crystal & space group & system & theory & result & measured \\
\hline
Hf$_{2}$B$_{2}$Bi & P-6m2 & - & rev-vdW-DF2 & magnetic moment 0.00 μB per atom & - \\
HfRe$_{2}$O$_{9}$ & P-4m2 & - & HSE06, on the structure from r2SCAN, of the electrons alone, at long wavelengths & refractive index n (HSE06) 1.712; Δn (HSE06) 0.081 & - \\
LaAcO$_{3}$ & P3m1 & - & HSE06 & magnetic moment 0.00 μB per atom & - \\
Na2SbH & Cmcm & - & r2SCAN & ΔE$_{f}$ -0.36 eV atom⁻¹ & - \\
rhombohedral LaAlO$_{3}$ & - & - & r2SCAN, of the electrons alone, at long wavelengths & refractive index (RI) 2.097; optical birefringence 0.012 & refractive index 2 (at 1240 nm, spectroscopic ellipsometry) \\
CsH$_{3}$P$_{2}$O$_{6}$ & P-1 & - & r2SCAN & density ρ 2.84 g cm⁻³; energy above the convex hull of competing phases 38 meV atom⁻¹; energy of cohesion 4.44 eV atom⁻¹ & - \\
LiSrB$_{3}$S$_{6}$ & Cc & - & r2SCAN & density ρ 2.28 g cm⁻³; energy above the convex hull of competing phases -5 meV atom⁻¹; energy of cohesion 4.65 eV atom⁻¹ & - \\
BaGa$_{2}$SnSe$_{6}$ & P1 & - & r2SCAN & static ε$_{r}$ 14.7 & - \\
LiDyPb$_{2}$ & P4/mmm & - & r2SCAN & ΔE$_{f}$ -0.42 eV atom⁻¹ & - \\
BaPaO$_{2}$N & P4/mbm & - & r2SCAN & magnetic moment 0.00 μB per atom & - \\
Ca2Pt2Cd & Immm & - & r2SCAN+rVV10 & width of the photon-energy range with indefinite permittivity 0.00 eV; C* (CIE L*C*h) 5; color coordinate L* 73; a* value -3; b* color value (+ yellow, − blue) 4; lowest principal plasma energy 4.25 eV & - \\
beta-PtO2 & Pnnm & temperature: 300, grain: 20 & r2SCAN & lattice thermal conductivity along the most conductive direction at 300 K (BTE, r2SCAN) 192.30 W/m·K; isotope-pure κ$_{ph}$ at T = 300 K, averaged over directions (BTE, r2SCAN) 129.36 W/m·K; τ$_{4ph}$⁻¹/τ$_{tot}$⁻¹ for heat-carrying modes (r2SCAN-BTE, T = 300 K) 3 %; phonon mean free path at 50% cumulative lattice thermal conductivity at 300 K (BTE, r2SCAN) 154.4 nm & - \\
Sr$_{2}$Mg$_{11}$Cd$_{6}$ & R-3m & - & r2SCAN & atomic volume 24.3 Å^3/atom & - \\
CsInTeCl$_{6}$ & F-43m & - & rev-vdW-DF2 & density ρ 3.63 g cm⁻³; energy above the convex hull of competing phases 125 meV atom⁻¹ & - \\
S phase (MgCuAl$_{2}$) & - & compare: elements & LDA & DFT-LDA atomic volume 15.66 Å^3/atom; LDA-calculated formation enthalpy ΔH$_{f}$ at 0 K -0.202 eV atom⁻¹ & volume 16.55 Å³/atom (diffraction), formation enthalpy -63.3 kJ/mol, or -0.164 eV per atom \\
InGaO$_{3}$ II & - & - & a calculation of effective masses (r2SCAN on HSE06's structure, without spin-orbit coupling) & lowest hole effective mass in any crystal direction 1.53 m_0; effective hole mass m$_{h}$* along the direction of largest mass 4.17 m_0; VB1–VB2 splitting at the VBM 0.28 eV; minimum energy separation to the next conduction band for states near the CBM 1.91 eV; closest approach in energy of the top valence band to the next lower band around the VBM 0.01 eV; abs(E$_{c}$↑ − E$_{c}$↓) 0.00 eV & - \\
Bi$_{2}$TeO$_{6}$ & Cmce & - & HSE06 & ΔE$_{f}$ -1.08 eV atom⁻¹ & - \\
cubic RbGeBr$_{3}$ & - & - & HSE06 & calculated band-gap energy 0.89 eV & RbGeBr3 (perovskite): band gap 2.74 eV \\
Ca$_{3}$Cu$_{2}$Al$_{2}$As$_{4}$ & R-3m & - & r2SCAN+rVV10 & energy above the convex hull of competing phases 68 meV atom⁻¹ & - \\
alpha-SnWO$_{4}$ & - & - & DD-r2SCANH with spin-orbit coupling & calculated band-gap energy 2.33 eV & band gap 1.7 eV (α (orthorhombic), indirect, approximate) \\
K2Mo4O13 & P6 & - & r2SCAN, for one domain at 0 K & abs(d$_{33}$) 37.6 pC/N & - \\
TiNiSi & F-43m & - & HSE06 & calculated lowest direct bandgap 1.81 eV & - \\
SrPdBi & Pnma & - & r2SCAN+rVV10 & largest principal value of ω$_{p}$ 3.99 eV; ω$_{p}$,max/ω$_{p}$,mid 1.4 & - \\
Li$_{2}$CuSb & F-43m & - & r2SCAN & atomic volume 15.6 Å^3/atom & - \\